First-principles data

compound	space group	case	functional	remark	IP [eV]	experimental value
α-Ga2O3	R-3c	(0001) surface, 9.0 Å film	PBE+D4	-	6.93	-
Ba2CdAs2	Cmc2_1	(100) surface plane, film 6.8 angstroms in thickness	PBEsol	-	3.46	-
ordered ZnS0.5Se0.25Te0.25	Cm	(010) surface plane, film 6.1 angstroms in thickness	LDA	-	5.80	-
SnSSe	-	2D form	r²SCAN	doubtful	6.41	-
PbCdS2	R-3m	(10-10) surface plane, film 6.9 angstroms in thickness	PBE+D3(BJ)	-	5.47	-
4H-zinc sulphide	P6_3mc	(10-10) surface plane, film 10.0 angstroms in thickness	PBE	-	5.84	ZnS (phase not stated): ionisation energy = 7.6 eV
PbSiO4	Pmn2_1	(100) surface plane, film 6.0 angstroms in thickness	PBE	-	7.38	-
ordered Hf0.5Zr0.5O2	I4_1/a	(110) surface plane, film 5.4 angstroms in thickness	PBEsol	-	5.31	-
In2Ga2AlAs5	Cm	(010) surface, 6.2 Å film	PBEsol	-	5.12	-
ZrTiO4	-	(001) film, about 8 Å thick ({001} on the underlying tetragonal axes), with Se for the outermost O	HSE06	-	6.73	-
HgCdSe2	P3m1	(11-20) surface, 8.8 Å film	HSEsol	-	6.29	-
ordered GaTe0.25Se0.25S0.5	-	neutral Te-on-Se antisite defect (TeSe) in a sheet, cell size N_atoms = 32	PBEsol	doubtful	5.47	-
tetragonal copper mercury iodide	-	(101) surface plane, film 16.7 angstroms in thickness	PBEsol	-	5.23	-
ordered Mg0.5Zn0.5H2O2	P2/m	2D form, layer count 2	LDA	-	3.85	-
Si3C5	Cm	2D form, 1-layer-thick film	HSE06@PBE	doubtful: the k-points may have missed a band edge, or a crossing of bands	5.43	-
Ga5P2As3	Imm2	(100) surface, 7.9 Å film	HSE06@PBE	-	5.51	-
ordered In0.5Ga0.5S0.5Se0.5	P3m1	2D form, layer count 3	r2SCAN+D4	doubtful	5.78	-
magnesia	Fm-3m	(110) surface plane, film 10.5 angstroms in thickness	PBEsol	-	4.75	MgO (Fm-3m): ionisation energy = 9.1 eV (UPS)
In3P2As	I-4m2	(100) surface, 8.5 Å film	PBE	-	5.08	-
FeAlF5	Immm	(100) surface, 7.2 Å film	RPBE	-	3.96	-
wurtzite indium(III) phosphide	P6_3mc	(10-10) surface plane, film 14.4 angstroms in thickness	HSE06	-	5.53	InP (F-43m): ionisation energy = 5.7 eV (photoemission threshold)
sodium tetrathiostannate	P-42_1c	(001) surface plane, film 10.5 angstroms in thickness	HSE06@PBE	-	6.64	-
argutite (germania)	-	(001) surface plane, film 7.2 angstroms in thickness	PBEsol+D3(BJ)	-	6.95	-
ordered GaP0.5As0.5	P3m1	(11-20) surface plane, film 7.8 angstroms in thickness	HSE06@PBE	-	5.72	-
CdZnTe2	P3m1	(11-20) surface, 6.6 Å film	PBEsol	-	5.47	-
zincblende Sn0.5Ge0.5	-	(110) surface plane, 8.6 Å slab, dangling bonds saturated with H	LDA	-	4.62	-
AlH3	R-3c	(11-20) surface, 11.0 Å film	HSE06	-	7.27	-
open-framework silicon (Si24)	Cmcm	(001) surface plane, 19.0 Å slab, dangling bonds saturated with H	PBE	-	4.38	-
MgI2O6	P3	sheet, 1 layer	HSEsol	doubtful	9.94	-
β-indium monoselenide	-	2D form, 1-layer-thick film	LDA	-	6.23	-
hexagonal cadmium sulphide	-	(11-20) surface plane, film 6.2 angstroms in thickness	PBEsol	-	6.09	CdS (P63mc): ionisation energy = 7.26 eV (photoemission)
calcium fluoride	Pmc2_1	(010) surface plane, film 4.2 angstroms in thickness	r²SCAN	-	9.00	CaF2 (Fm-3m): ionisation energy = 11.96 eV (printed as work function, Fermi energy plus half the gap)